r²SCAN predicts that WF3 (R-3c) has a D_calc of 7.11 g/cc and a cohesive energy (E_coh) of 4.85 eV per atom.

r²SCAN gives Na2MnH2O (Cmc21) a ΔEf of -0.80 eV per atom.

r²SCAN predicts that Gd2Ru3Os2Ga9 (I4mm) has a D_calc of 10.63 g/cc, a formation energy ΔEcp relative to the most competing phases of 13 meV atom⁻¹, a cohesive energy (E_coh) of 4.78 eV per atom and an electronic density of states at the Fermi level N(EF) of 0.15 per eV per atom.

r²SCAN predicts that α-Na2UO4 has a magnetic moment of 0.00 Bohr magnetons per atom.

r²SCAN predicts that MnRhIr (Imm2) has a V/N of 13.8 Å³/atom.

Experimentally, LiNbO3 (R3c) has a smallest direct gap of 4.0 eV (single crystal, 298 K, direct transition). r²SCAN gives ilmenite LiNbO3 a calculated Eg^dir of 4.42 eV.

r²SCAN+rVV10 gives FeVF8 (P21) a largest site-resolved magnetic moment of 3.98 Bohr magnetons, a μ_0M_s of 0.00 T and an energy change from FM to the most stable non-FM ordering of -123 meV per magnetic atom.

r²SCAN gives Ba2TiMoO6 (Fm-3m) a calculated energy band gap of 0.00 eV.

r²SCAN+rVV10 gives TiSnF8 (C2) a ΔEf of -3.10 eV per atom.

r²SCAN gives NaCo2Al3O9 (P-3) a ΔEf of -2.26 eV per atom.

GGA-PBE gives Be2NiN2 (P-3m1) a V/N of 7.9 Å³/atom.

GGA-PBE predicts that cubic perovskite SrSiO3 (NSP calculation) has a shear modulus G of 144 GPa and an E of 349 GPa.

HSE predicts that Na4Li11Nb5O20 (Pmn21) has a V/N of 12.3 Å³/atom.

r²SCAN gives P4S5I2 (P1) a D_calc of 2.41 g/cc, a formation energy ΔEcp relative to the most competing phases of 86 meV atom⁻¹ and a cohesive energy (E_coh) of 2.91 eV per atom.

r²SCAN gives Li2H4S3 (C2) a D_calc of 1.28 g/cc, a formation energy ΔEcp relative to the most competing phases of 38 meV atom⁻¹ and a cohesive energy (E_coh) of 2.97 eV per atom.

HSE gives CaScMoO4 (Imma) a V/N of 13.3 Å³/atom.

PBEsol, Reuss's bound at 300 K gives ordered Ba0.5Ca0.5Cl2 (C2/c) a PBEsol Reuss bulk modulus KR at 300 K of 26 GPa.

r²SCAN+rVV10 predicts that Li4CaEuSi2 (R-3m) has a shear modulus G of 30.7 GPa and an E of 74 GPa.

r²SCAN gives PbCd2Se4 (P-3m1) a ΔEf of -0.43 eV per atom.

r²SCAN gives Sm3Bi5 (I4/mmm) (remark: 4f moments left out) a magnetic moment of 0.00 Bohr magnetons per atom.

GGA-PBE gives Ti5B6H6 (P-6m2) a ΔEf of -0.64 eV per atom.

Experiment gives NbO2 (P42/mnm) a formation enthalpy of -797 kJ/mol, or -2.75 eV/atom (rutile type). Experiment gives NbO2 (I41/a) a volume of 11.72 Å³/atom (diffraction). GGA-PBE predicts that rutile NbO2 (compare: structure) has a PBE-optimized volume of 11.98 Å³/atom and a PBE formation energy of -2.505 eV per atom.

r²SCAN predicts that La5Co19 (R-3m) has a magnetic moment of 1.12 Bohr magnetons per atom.

r²SCAN+rVV10 gives Rb4Cr6S7 (Amm2) a largest site-resolved magnetic moment of 3.06 Bohr magnetons, a μ_0M_s of 0.00 T and an energy change from FM to the most stable non-FM ordering of -347 meV per magnetic atom.